Crystal & Symmetry & System & experiment & Method & Remark & Result \\
\hline
SnCSi22 & Amm2 & - & - & PET-MAD-S 1.6 (machine-learned potential) & - & volume 20 Å³ per atom \\
CuPt-ordered InAs0.5Sb0.5 & - & - & - & PBE & - & volume 33 Å³ per atom \\
Cu3Al4 & C2/m & cadmium substituting for aluminum (next to 5 Al and 7 Cu), sublattice concentration 1/20 & - & PET-OMat-S (machine-learned potential) & - & substitution energy 0.6 eV \\
cubic perovskite barium zirconate & - & nitrogen substituting for oxygen, x_N = 16.7% & undoped BaZrO3 (perovskite, Pm-3m): band gap 5.0 eV (powder, optical spectroscopy) & HSEsol & - & calculated widest gap near the Fermi level 1.968 eV; calculated gap between filled and empty levels 0.000 eV; net spin moment of the cell 1 μB; largest spin moment on one atom 0.614 μB \\
Ta3CN2(010) surface & Amm2 & 18.3 Å thin film & - & rev-vdW-DF2 & - & calculated band gap 0.0 eV \\
TiIn3O6 & R3 & - & - & LDA & doubtful: it includes the strain energy of another functional's geometry & energy of formation -2.2 eV per atom \\
GeSi3C3Sn & Pm & - & - & AM05 & - & density of states within about 0.4 eV of the Fermi level 0.084 states/eV per atom \\
zinc-blende silicon carbide(110) surface & - & H-terminated 10.8 Å slab & - & LDA & - & electron affinity 3.2 eV \\
SrPbZrTiO6 & I-4 & - & - & MACE-MPA-0 (machine-learned potential) & - & highest zone-centre vibration of the computed cell 766.4 cm⁻¹ \\
CrFeCoSi & F-43m & neutral Cr vacancy, 32-atom cell, from the pure elements & - & PW91 & doubtful: it includes the strain energy of another functional's geometry & defect formation energy 0.1 eV \\
ordered Ge0.5Si0.5O2 & Pmmm & gallium substituting for germanium (site 2 of 2), sublattice concentration 1/6 & - & PBEsol+D3(BJ) & - & calculated widest gap near the Fermi level 3.139 eV; calculated gap between filled and empty levels 0.000 eV \\
MnP-type nickel monosilicide & - & - & a = 5.186, b = 3.331 Å (orthorhombic Pnma, Pnma setting, powder XRD, on the paper's own axes) & PBE & - & lattice constant a 5.186 Å; lattice constant b 3.357 Å; lattice constant c 5.618 Å \\
FeCoNi(100) surface & I4mm & 3.7 Å thin film & - & BLYP & doubtful: it includes the strain energy of another functional's geometry & surface energy 2.0 J/m² \\
CoCuGa3 & P3m1 & - & - & PBE & - & lattice constant a 4.130 Å; lattice constant c 4.964 Å; density 7.509 g/cm³; mean distance to the nearest neighbour 2.449 Å; shortest distance between two atoms 2.415 Å \\
CdTeMoO6 & P-421m & 2D slab, 2 ML & - & r²SCAN+rVV10 & - & cleavage energy 0.6 J/m² \\
MoSeTe & P-3m1 & 2D slab, 1 ML & - & PBE+D3(BJ) & - & cleavage energy 0.6 J/m² \\
ordered WS1.2Se0.8 & Cm & neutral selenium antisite on the sulfur site (site 4 of 6), vs. pure elements, 30 atoms/cell & - & LDA & doubtful: it includes the strain energy of another functional's geometry & defect formation energy 0.9 eV \\
cubic CoSe2 & Pa-3 & - & - & HSE06 & - & largest spin moment on one atom 1.262 μB \\
MoCo2 & Fd-3m & platinum substituting for cobalt, sublattice concentration 1/16 & - & MACE-MPA-0 (machine-learned potential) & - & substitution energy 0.1 eV \\
Hf2ZrTiO8 & Pmmm & - & - & PBE & - & volume 12 Å³ per atom \\
ordered Sn0.5Ge0.5O2 & Pmn21 & - & - & rigid-ion Morse (force field) & - & volume 11 Å³ per atom \\
CoPtNi & P3m1 & (11-20) surface, 6.5 Å film & - & CHGNet 0.3.0 (machine-learned potential) & - & surface energy 1.5 J/m² \\
GaAl5Sb6 & Pm & neutral antimony vacancy (site 3 of 6), vs. pure elements, 24 atoms/cell & - & PBEsol & doubtful & defect formation energy 3.2 eV \\
ordered Ge0.25Si0.75O2 & Cmmm & neutral silicon vacancy (site 2 of 2), supercell of 24 atoms & - & mBJ & - & net spin moment of the cell 4 μB; largest spin moment on one atom 0.635 μB \\